Calculations on a neutral Pt vacancy (site 3 of 4) in Pt9Pd2Zn (P4/mmm) (48-atom cell, from the pure elements) with r2SCAN+SOC (remark: doubtful: it includes the strain energy of another functional's geometry) yield a defect formation energy of 1.20 eV.
Calculations on Hg₂As₃Br(100) (C2/c) (film 8.0 angstroms in thickness) with r2SCAN yield a mean distance to the nearest neighbour of 2.480 Å, a distance between the film's outermost nuclei of 6.358 Å and a shortest distance between two atoms of 2.440 Å.
Calculations on RuPS(100) (P2₁/c) (film 16.0 angstroms in thickness) with HSE06 yield an electron affinity of 4.62 eV.
With PET-OMat-S (machine-learned potential), we obtain for In₈Al₄P₆SbAs₅ (Cm) an energy of mixing from In4Al2P3As3 and In4Al2P3Sb3 in the P3m1 structure of 4.069 meV/atom.
Calculations on Cs2P2MnSe6 (P21/c) with r2SCAN yield a lattice constant a of 6.468 Å, a lattice constant b of 13.19 Å, a lattice constant c of 10.05 Å and a β of the conventional cell of 126.5 °. In the lab, Cs2P2MnSe6 (P21/c) shows a = 6.476, b = 13.006 Å (single crystal, 296 K, single-crystal X-ray diffraction, on the paper's own axes).
With HSE06, we obtain for As substituting for Bi in Bi2O2Se (I4/mmm) (1 in 18) a computed widest gap near the Fermi level of 1.408 eV and a computed gap between filled and empty levels of 1.408 eV.
With r2SCAN, we obtain for L21 TiCu₂Al a lattice constant a of 5.983 Å. When TiCu2Al (Fm-3m) is measured, a = 6.024 Å (diffraction).
Calculations on the (110) surface of CdZnS2 (I-42d) (4.0 Å film) with HSE06 yield a computed band gap of 3.46 eV.